Simulation summary

Within HSE06, Cd3HgSeTe3(010) surface in Cm, monoclinic (film thickness 4.5 Å) is found to have a surface formation energy of 0.16 J/m^2.
A neutral Y vacancy (8-fold site) in Y5Sb3 in P63/mcm (32-atom cell, Sb-rich) was studied in r²SCAN, where its defect formation enthalpy ΔHf equals -0.88 eV.
When CsPbI3 (Pnma) is measured, the formation enthalpy is -538.9 kJ/mol (solution calorimetry in DMSO). CsPbI3 (caesium lead triiodide) in Cmcm, orthorhombic was studied in r²SCAN, where its ΔHf equals -1.34 eV atom⁻¹.
Within PBEsol+DMFT, V3PtN(100) surface in C2/m, monoclinic (film thickness 4.4 Å) is found to have a computed band gap of 0.00 eV.
Within r²SCAN+SOC, Sn incorporated on the Ti sublattice in TiAl2 in I41/amd, tetragonal (on 1 of 8 sublattice sites) (remark: doubtful: it includes the strain energy of another functional's geometry) is found to have an energy of substitution of 2.98 eV.
Within PBEsol, Cs3Cl2Br(11-20) surface in P-3m1, trigonal (film thickness 9.9 Å) is found to have a surface formation energy of 0.19 J/m^2.
In the lab, Mn3Si (Fm-3m) shows a band gap of 0 eV (a metal, no gap). Mn3Si (trimanganese silicide) in R-3m, rhombohedral was studied in PBEsol, where its computed band gap equals 0.00 eV.
Within PBEsol, a neutral vacancy on the Fe sublattice (site 1 of 5) in Fe7Co in Pmmm, orthorhombic (32-atom host supercell) is found to have a density of electronic states g(E) within roughly 0.4 eV on either side of the Fermi level of 0.933 states/eV per atom, a spin polarisation near the Fermi level of 15.24 % and a maximum spin magnetic moment on a single atom of 2.548 μ_B.